First-principles data

Compound	Symmetry	Case	experimental value	Functional	Remark	Result
Pt1 S4 Sn1	No. 12	-	-	PBE+D3(BJ)	-	V/N 20.4 Å³ per atom
α-silicon nitride	-	-2.4% (0001) biaxial strain	unstrained Si3N4 (P31c): optical gap = 5.6 eV (powder, diffuse reflectance edge)	PBEsol	-	calculated lowest direct band-gap energy E_dir 5.051 eV
cubic germanium selenide	-	-	-	r2SCAN+rVV10	doubtful: it includes the strain energy of another functional's geometry	E − E(Pnma) 48.89 meV/atom
Nb1 O6 Ru1 Sr2	No. 123	under uniaxial strain of +1% in the [110] direction	-	PW91	-	magnetic moment 0.12 μB/atom
antimony	No. 221	-	volume = 31.55 Å³/atom (diffraction)	PBE	-	V/N 30.0 Å³ per atom
GaIn2Sb2As	P3m1	-	-	PBE	-	E_f -0.11 eV per atom
Nb1 Si2 Ti1	No. 71	under uniaxial strain of -2.4% in the [010] direction	-	optB88-vdW	-	average DOS within approximately ±0.2 eV of the Fermi level 0.534 states/eV per atom; mean Fermi velocity ⟨v_F⟩ 5.101 10⁵ m/s
Nb1 Rh1 Ru5 Ta1	No. 25	-	-	PBE	-	E_f -0.23 eV per atom
GaAlO3	R-3	+2.4% biaxial strain in the (10-10) plane, other dimensions held	-	MACE-MPA-0 (machine-learned potential)	-	strain energy 15.89 meV/atom; mean in-plane stress σ_∥ (positive = tensile) 10.72 GPa
Ge3 Si1	No. 156	under uniaxial strain of -1.5% in the [0001] direction	-	rSCAN	without LO-TO splitting	ω_max(Γ) 410 cm-1
Mg1 Sb2 Si1	No. 160	-	-	PET-OMAD-S (machine-learned potential)	-	E_f 0.10 eV per atom
Co1 Pd1	No. 6	sheared by +2.25% between the [001] and [010] axes	unstrained Co1 Pd1 (phase not stated): ordered moment = 2 μB (for Co, neutron diffraction)	PBE	-	average DOS within approximately ±0.2 eV of the Fermi level 1.007 states/eV per atom; spin polarisation of the electronic states near the Fermi level -72.55 %; largest atomic spin magnetic moment 1.922 Bohr magnetons
chalcopyrite copper aluminum ditelluride	-	-	band gap = 2.06 eV	HSE06	-	calculated lowest direct band-gap energy E_dir 1.950 eV
Ba3 O9 Ti1 Zr2	No. 123	-	-	HSE06	-	calculated bandgap energy 3.27 eV
rock-salt lead selenide	-	-	volume = 28.67 Å³/atom (298 K, diffraction)	GFN1-xTB (tight binding)	-	V/N 26.0 Å³ per atom
SiO2	C2	-	SiO2 (P3221): volume = 13.03 Å³/atom (diffraction)	WC	-	V/N 16.9 Å³ per atom